HfTaNb2Ni4Si8 (I4mm, tetragonal) (without spin polarization) was studied in HSEsol (remark: doubtful: it includes the strain energy of another functional's geometry), where its total energy relative to the FM-initialised calculation equals 141.1 meV per Ni atom.

WNi4Al3 (I4/mmm) (+1% uniaxial strain along [001]) was studied in GGA-PBEsol, where its mean atomic volume equals 12 Å3/atom.

Within PET-OMAD-S (machine-learned potential), Al7N3As3Sb (Imm2, orthorhombic) is found to have a mean atomic volume of 17 Å3/atom.

SO2 (Aea2, orthorhombic) (-0.8% [100] uniaxial strain) was studied in HSE06+D3, where its calculated lowest direct bandgap equals 5.160 eV and its median energy of optical excitations equals 11.67 eV.

Co3Pt2Cu (C2/m, monoclinic) (under biaxial strain of -2.25% in the (001) plane) was studied in GGA-PBEsol, where its mean atomic volume equals 12 Å3/atom.

Within TM, TaMoFe4 (P-3m1) (remark: doubtful) is found to have a density of states within about 0.4 eV of the Fermi energy of 1.042 states/eV per atom, a spin polarization near EF of -5.73 % and a largest single-site spin moment (m_max) of 1.859 μB.

Within GGA-PBEsol, Co2NiSn (P4/mmm, tetragonal) is found to have a longitudinal wave speed cL in a polycrystal of 5.581 km/s, a polycrystalline transverse sound velocity of 2.919 km/s and an elastic-constant Debye temperature TD of 419.9 K.

Within HISS, MnPd2Co3 (C2/m, monoclinic) is found to have a density of states within about 0.2 eV of the Fermi energy of 0.216 states/eV per atom, a spin polarization near EF of -4.65 % and a largest single-site spin moment (m_max) of 4.397 μB.

Within HSE, CaSn2Te3 (P-3m1) (-2% biaxial strain in the (0001) plane) is found to have a mean atomic volume of 32 Å3/atom.

Within MACE-MPA-0 (machine-learned potential), Cd2Zn3STe4 (R3m, rhombohedral) is found to have a lowest optical phonon frequency at Γ (imaginary shown as negative) of 22.26 1/cm.

Within GGA-PBEsol, AgFeO2 (P6_3/mmc, hexagonal) (parallel spins) is found to have a mean atomic volume of 11 Å3/atom. As measured, AgFeO2 (R-3m) has a volume of 12.39 Å³/atom (diffraction).

TaV3B4 (P-1) was studied in r²SCAN, where its mean atomic volume equals 10 Å3/atom.

Within MVS, AlB2-type TaB2 (P6/mmm) (-1% uniaxial strain along [0001]) is found to have a calculated E_gap of 0.0 eV. As measured, unstrained TaB2 (P6/mmm) has a band gap of 0 eV (metallic, no gap).

Within WC, KAuCl4 (P2_1/c, monoclinic) (uniaxially strained by +2.4% along [010], zero transverse strain) (remark: doubtful) is found to have a harmonic mean of the directional hole effective masses of 3.049 m₀.

Within r²SCAN, CaY3Al8 (R3m, rhombohedral) is found to have an a-axis length of 5.575 angstrom, a c lattice constant of 27.22 angstrom, a mass density of 3.553 g/cc and an average distance from each atom to its closest neighbor of 2.929 angstrom.

BeZnGe2N4 (I-42m, tetragonal) was studied in HSE, where its ΔE relative to the I-4 configuration equals -3.932 meV atom⁻¹.

Within HSE, Sn3Ge4Si3 (Imm2, orthorhombic) is found to have a calculated lowest direct bandgap of 0.675 eV.

Within LDA+U, MnSO4 (Cmcm) (+4.5% shear strain between [010] and [100]) is found to have a largest single-site spin moment (m_max) of 4.645 μB. Measurements on unstrained MnSO4 (orthorhombic, Cmcm) find an ordered moment of 4.8 μB (for Mn, 4.2 K).

Within r2SCAN+D3(BJ), NO2 (P2_1/c, monoclinic) is found to have a mean atomic volume of 12 Å3/atom. In experiments on it, the volume is 13.54 Å³/atom (228 K, diffraction).

Within r2SCAN+D3(BJ), C6H4BrNO2 (P1) (at 2 GPa) is found to have a mean atomic volume of 10 Å3/atom.

Within SevenNet-l3i5+D3(BJ) (machine-learned potential), Sn2SiGeO8 (I-4m2, tetragonal) is found to have a G_VRH of 83.56 GPa, a Hill-averaged Young's modulus of 218.8 GPa, an elastic stiffness constant C11 of 336.0 GPa, an elastic stiffness constant C12 of 70.85 GPa, an elastic stiffness constant C13 of 130.3 GPa and an elastic stiffness constant C33 of 407.4 GPa.

Within r²SCAN, MnAl6 (Cmcm) (-0.75% uniaxial strain along [001]) is found to have a mean atomic volume of 15 Å3/atom.

MoWSi4 (P4/nmm) was studied in SevenNet-l3i5 (machine-learned potential), where its mean atomic volume equals 14 Å3/atom.

ScAsTe (P4/nmm) was studied in GGA-PBEsol, where its mean atomic volume equals 21 Å3/atom.